First-principles data

Formula, Space group, System, Theory, Remark, Result, lab value
BaBi2MgO6, R3, -, HSE06 hybrid DFT, -, total magnetic moment per atom 0.0 μ_B/atom, -
ClCsF2Pb, P4mm, -, r²SCAN+rVV10, -, ρ_calc 5.06 g/cm3; energy relative to competing phases 77 meV per atom; atomization energy per atom 3.81 eV atom⁻¹, -
HIOZn, Cc, -, r²SCAN+rVV10, -, ρ_calc 4.04 g/cm3; energy relative to competing phases 46 meV per atom; atomization energy per atom 3.10 eV atom⁻¹, -
La2Be2GeO7, P-421m, -, HSE06 hybrid DFT, -, calculated minimum direct energy gap 5.95 eV, -
La2NBr2F, Ibam, -, Boltzmann equation in r²SCAN, -, "proportion of κL due to wave-like phonon tunnelling at 300 K (Boltzmann equation, r2SCAN) 7 %; average lattice thermal conductivity at 300 K (r2SCAN) 2.53 W/m·K; κph anisotropy ratio (max/min, 300 K, r2SCAN-BTE) 4.40; lattice thermal conductivity along the least conductive direction at 300 K (BTE, r2SCAN) 0.97 W/m·K; average phonon broadening relative to mode frequency at 300 K from the BTE with the r2SCAN functional 2.1 %", -
AgBiPb3Te5, R3m, temperature: 600, "PET-OMAD, anharmonic (SCPH), on a structure that the potential relaxed and DFT didn't", -, "minimum static SCPH frequency in the supercell at 600 K with a machine-learning interatomic potential 9 1/cm; static-limit frequency of the lowest-lying mode that doubles the unit cell, from SCPH at 600 K with a machine-learned force field 9 1/cm; static frequency of the lowest Γ-point optical phonon at 600 K from SCPH with a machine-learned potential 24 1/cm; static frequency of the lowest-lying zone-centre optic mode, provided it is polar, at 600 K by SCPH with a machine-learning interatomic potential 24 1/cm; lattice anharmonicity σ from SCPH calculations at 600 K with a machine-learned force field 0.52; SCPH atomic volume at 600 K using a machine learning interatomic potential 32.47 A^3/atom", -
N3SrVZn, Cc, -, "at 0 K, r²SCAN", -, maximum clamped Pockels coefficient r^S 6.74 pm/V; largest n³r at constant strain 113.2 pm/V; largest clamped electro-optic figure of merit n³r/ε with ε along the field 7.19 pm/V, -
Nb3S6Sb, Cm, -, r2SCAN meta-GGA, -, energy relative to competing phases 38 meV per atom, -
CaInLi2, Fm-3m, -, "PBEsol, quasi-harmonic to first order", -, average linear thermal expansion coefficient at 300 K (PBEsol) 30.1 10⁻⁶/K; mode-averaged Grüneisen parameter at 300 K calculated with the PBEsol functional 1.46; isochoric thermal pressure coefficient at 300 K calculated with the PBEsol functional 2.61 MPa/K, -
Al4Co2Li, P4/mmm, -, r2SCAN meta-GGA, -, formation enthalpy -0.3 eV atom⁻¹, -
HfO6Sr2Zr, I4/m, -, r2SCAN meta-GGA, -, formation enthalpy -3.6 eV atom⁻¹, -
ZnICl, Pna21, temperature: 300, "Boltzmann equation in PET-MAD, on a structure that the potential relaxed and DFT didn't", -, "directionally averaged lattice contribution to the thermal conductivity at 300 K (MLFF + BTE) 0.87 W/m·K; largest principal value of the lattice thermal conductivity tensor at 300 K (machine learning interatomic potential, phonon BTE) 0.95 W/m·K; LTC in the most thermally resistive direction at 300 K from the phonon Boltzmann equation with MLIP force constants 0.74 W/m·K; ratio of maximum to minimum directional lattice thermal conductivity at 300 K from the Boltzmann transport equation with a machine learning interatomic potential 1.28; κL,avg (300 K, isotopically pure, BTE, MLIP) 0.88 W/m·K; avg. phonon linewidth/frequency (300 K, BTE, ML potential) 3.6 %", -
CuO2Pt, Pmmm, -, r2SCAN meta-GGA, -, maximum local magnetic moment 0.41 Bohr magnetons; μ_0M_s 0.00 T; absolute spin polarisation at the Fermi level 0.0 %; magnetic energy difference ΔE = E_other − EFM (lowest-energy other order) -14 meV per magnetic atom, -
H6IrNaPb, F-43m, -, r2SCAN meta-GGA, -, ρ_calc 6.94 g/cm3; energy relative to competing phases -42 meV per atom; atomization energy per atom 3.00 eV atom⁻¹, -
Ac3CaP2Te2, R-3m, -, PBEsol with the coupling to phonons, -, electronic heat capacity coefficient γel 4.02 mJ/(mol K²), -
RbTlTi2O5, Cm, -, HSE06 hybrid DFT, -, calculated minimum direct energy gap 3.84 eV, -
lambda-O5Ta2, -, -, r²SCAN+rVV10, -, ρ_calc 8.58 g/cm3; energy relative to competing phases 27 meV per atom; atomization energy per atom 7.52 eV atom⁻¹, "O5Ta2 (phase not stated): cohesive energy = 7.16 eV per atom (atomization enthalpy at 298 K, from measured heats, thermochemical cycle); O5Ta2 (α, tetragonal): density = 8.53 g/cm³ (X-ray)"
RuPdBe2, Fm-3m, -, linear response in PBEsol, -, electron-phonon coupling constant 0.36, -
ilmenite-type O3SbTl, -, -, r²SCAN+rVV10, -, atomic volume 17 A^3/atom, O3SbTl (P6322): volume = 17.40 Å³/atom (diffraction)
P2S3Zn, P3, -, r²SCAN+rVV10, -, atomic volume 23 A^3/atom, -
As5Sn4Sr, R-3m, -, "r²SCAN, from the optical spectrum", -, intraband plasma frequency 3.77 eV, -
CuZn2AlS4, I-42m, "temperature: 300, bands: hse06, carriers: holes, doping: 19", "AMSET (r²SCAN's bands fitted to HSE06's, with spin-orbit coupling)", -, "μh (AMSET, 300 K) 24 cm2/V·s; second-best-axis μp at 300 K computed with AMSET 19 cm2/V·s; polar optical phonon (POP) fraction of intrinsic hole scattering at 300 K 96 %; polar optical phonon scattering rate of holes in the pure crystal at 300 K 62.6 per ps; μp from AMSET at 300 K and 10¹⁹ holes/cm³ 17 cm2/V·s; AMSET electrical conductivity at 300 K for a hole concentration of 10¹⁹ cm⁻³ 28 S/cm", -
PaH2, I4/mmm, -, r2SCAN meta-GGA, the magnetic order is undecided, maximum local magnetic moment 0.25 Bohr magnetons; μ_0M_s 0.14 T; absolute spin polarisation at the Fermi level 10 %; magnetic energy difference ΔE = E_other − EFM (lowest-energy other order) 1 meV per magnetic atom, -
CCl2LaLu, P3m1, -, r²SCAN+D4, -, calculated Eg 1.1 eV, -